{"formula": "SrY2O4", "sg": "Pnma, orthorhombic", "xc": "r2SCAN, at 300 K with vibrations", "phonon-corrected volume V at room temperature from the r2SCAN meta-GGA [Å3/atom]": 14.80, "measured": "volume = 14.58 Å³/atom (diffraction)"}
{"formula": "Ti3InN", "sg": "Pm-3m, cubic", "xc": "r2SCAN, at 300 K with vibrations", "phonon-corrected volume V at room temperature from the r2SCAN meta-GGA [Å3/atom]": 14.87}
{"formula": "La2W3O12", "sg": "C2/c, monoclinic", "xc": "r2SCAN, at 300 K with vibrations", "phonon-corrected volume V at room temperature from the r2SCAN meta-GGA [Å3/atom]": 15.35}
{"formula": "Sc5Ge3", "sg": "P63/mcm, hexagonal", "xc": "r2SCAN, at 300 K with vibrations", "phonon-corrected volume V at room temperature from the r2SCAN meta-GGA [Å3/atom]": 20.34}
{"formula": "ordered Ga0.75Al0.25N", "sg": "Pm, monoclinic", "xc": "r2SCAN, at 300 K with vibrations", "phonon-corrected volume V at room temperature from the r2SCAN meta-GGA [Å3/atom]": 11.22}
{"formula": "BaSn3O4", "sg": "P-62c, hexagonal", "xc": "r2SCAN, at 300 K with vibrations", "phonon-corrected volume V at room temperature from the r2SCAN meta-GGA [Å3/atom]": 19.84}
{"formula": "stannite-type Cu2CdGeTe4", "xc": "r2SCAN+rVV10, at 300 K with vibrations", "phonon-corrected volume V at room temperature from the r2SCAN meta-GGA [Å3/atom]": 28.43}
{"formula": "GdNiIn5", "sg": "P4/mmm, tetragonal", "xc": "r2SCAN, at 300 K with vibrations", "phonon-corrected volume V at room temperature from the r2SCAN meta-GGA [Å3/atom]": 22.80}
{"formula": "Sc3Se4", "sg": "C2/m, monoclinic", "xc": "r2SCAN, at 300 K with vibrations", "phonon-corrected volume V at room temperature from the r2SCAN meta-GGA [Å3/atom]": 23.24}
{"formula": "ZrPtSi", "sg": "Pnma, orthorhombic", "xc": "r2SCAN, at 300 K with vibrations", "phonon-corrected volume V at room temperature from the r2SCAN meta-GGA [Å3/atom]": 16.49, "measured": "volume = 16.17 Å³/atom (295 K, diffraction)"}
{"formula": "wolframite-type ScTaO4", "sg": "P2/c", "xc": "r2SCAN, at 300 K with vibrations", "phonon-corrected volume V at room temperature from the r2SCAN meta-GGA [Å3/atom]": 11.73}